Computed values

| compound | space group | system | theory | remark | cell volume per atom [A^3/atom] | lab value |
|---|---|---|---|---|---|---|
| body-centered cubic niobium metal | - | (001) biaxial strain, ε = +1% | GFN1-xTB (tight binding) | - | 19.2 | unstrained Nb (Im-3m): volume = 18.07 Å³/atom (diffraction) |
| CoCsS2 | Immm | -2.4% uniaxial deformation along [001] | HSE | - | 30.1 | - |
| MoV4Zr | F-43m | - | rev-vdW-DF2 | - | 15.1 | - |
| InRu3Sc2 | Cmmm | - | PET-MAD-S 1.6 (machine-learned potential) | - | 16.3 | - |
| ScLiSe2 | P-3m1 | - | rSCAN | - | 20.6 | - |
| AlTi3C | Pm-3m | - | TPSS | - | 14.5 | - |
| Nb3Ta3C4 | Amm2 | - | r²SCAN | - | 12.1 | - |
| PtNb2 | I4/mcm | (001) biaxial strain, ε = +0.8% | r²SCAN | - | 17.9 | - |
| TaCsOBr3Cl | P1 | - | GGA-PBEsol | - | 28.7 | - |
| SnSiO4 | I-4 | (001) biaxial strain, ε = +3% | rigid-ion Morse (force field) | doubtful | 22.7 | - |
| RuCaN | P42/mmc | - | SCAN+rVV10 | - | 15.7 | - |
| RuAu3 | P-6m2 | - | BEEF-vdW | - | 17.5 | - |
| La2Y2PSbBi2 | P2/m | (100) biaxial strain, ε = +1.2% | GGA-PBEsol | - | 30.5 | - |
| GaMg2Si | Amm2 | -0.75% uniaxial deformation along [100] | r²SCAN+SOC | - | 19.1 | - |
| MgHf2Sn | P4/mmm | - | DFT-LDA | - | 20.0 | - |
| gold tribromide | P-1 | - | vdW-DF3-opt1 | - | 29.5 | AuBr3 (P21/c): volume = 30.66 Å³/atom (diffraction) |